First-principles data

[DFT (PBEsol)] Mg3Gd (Fm-3m), neutral Gd vacancy, 32-atom cell (remark: not the ground state): average displacement of first-nearest-neighbor atoms away from the defect site = -0.263 Å, maximum displacement of a host atom from its unrelaxed position = 0.263 Å
[DFT (r2SCAN)] GaIn3Se3S, Zn-for-Ga substitution in a sheet, sublattice concentration 1/4: total magnetic moment per cell = 1 μ_B, highest spin moment of any atom = 0.136 μ_B
[GW (G0W0 from r2SCAN)] pyrite-type magnesium peroxide: calculated maximum gap around the Fermi energy = 8.014 eV, calculated gap between the highest occupied and lowest unoccupied levels = 8.014 eV; vs experimental value: MgO2 (Pa-3): optical gap 4.41 eV (nanostructure, UV-Vis absorption)
[r2SCAN+SOC] Mg2ZrIr3 (P2/m), Ti substituting for Zr, 1 in 8: near-Fermi-level density of states (DOS, window half-width ≈ 0.4 eV) = 0.310 states/eV per atom
[DFT (r2SCAN)] Hf5Co2Pt (Fmmm), Cu substituting for Co, 1 in 8: unit-cell edge length a = 8.967 Å, lattice parameter b = 9.751 Å, c-axis lattice parameter = 13.23 Å, avg. dopant–NN distance (9 neighbors) = 2.715 Å, volume change per atom = 0.592 %
[DFT (PBEsol)] In3Mg2Ca3 (Immm), (0 1 0) face, slab thickness = 7.4 Å (remark: doubtful): near-Fermi-level density of states (DOS, window half-width ≈ 0.2 eV) = 0.832 states/eV per atom
[DFT (PBEsol)] Cr3Hf2Si (P63/mmc), La-for-Hf substitution, sublattice concentration 1/12: substitutional energy = 2.44 eV
[r2SCAN+rVV10] zircon-type yttrium orthovanadate, Lu-for-Y substitution, sublattice concentration 1/6 (remark: doubtful: it includes the strain energy of another functional's geometry): substitutional energy = 0.33 eV
[PET-OMat-S (machine-learned potential)] CoPd5Cu6Sn4 (Fmmm): bulk modulus K = 124 GPa
[DFT-LDA] AlGaCu2Te4 (I-4), Ge-for-Al substitution, sublattice concentration 1/4: calculated gap between the highest occupied and lowest unoccupied levels = 0.000 eV
[AM05] PbAgCuTe3 (P1) (remark: doubtful: it includes the strain energy of another functional's geometry): enthalpy of mixing ΔH_mix from the Imm2 end members Cu2PbTe3 and Ag2PbTe3 = -0.329 meV atom⁻¹
[optB88-vdW] IrMgSrGe2 (I-4m2), neutral Ge interstitial, 25 atoms per supercell: near-Fermi-level density of states (DOS, window half-width ≈ 0.4 eV) = 0.456 states/eV per atom
[optB88-vdW] CoIrCaSi2 (I-4m2), (1 0 0) face, slab thickness = 7.9 Å (remark: doubtful: it includes the strain energy of another functional's geometry): surface energy per unit area = 1.99 J/m^2
[HSE12s] SnGaHf4N2 (P-6m2), (11-20) face, slab thickness = 6.4 Å: near-Fermi-level density of states (DOS, window half-width ≈ 0.2 eV) = 0.424 states/eV per atom
[DFT (r2SCAN)] Au3Sb2 (Ibam): near-Fermi-level density of states (DOS, window half-width ≈ 0.4 eV) = 0.401 states/eV per atom
[BEEF-vdW] ilmenite nickel titanate (R-3), Ir-for-Ni substitution, sublattice concentration 1/8 (remark: doubtful: it includes the strain energy of another functional's geometry): substitutional energy = 2.01 eV